C6H5N3O2 (P212121): theory against experiment

Volume: calculated: r2SCAN+rVV10 9.48 Å³/atom | lab: 10.03 Å³/atom (296 K, diffraction)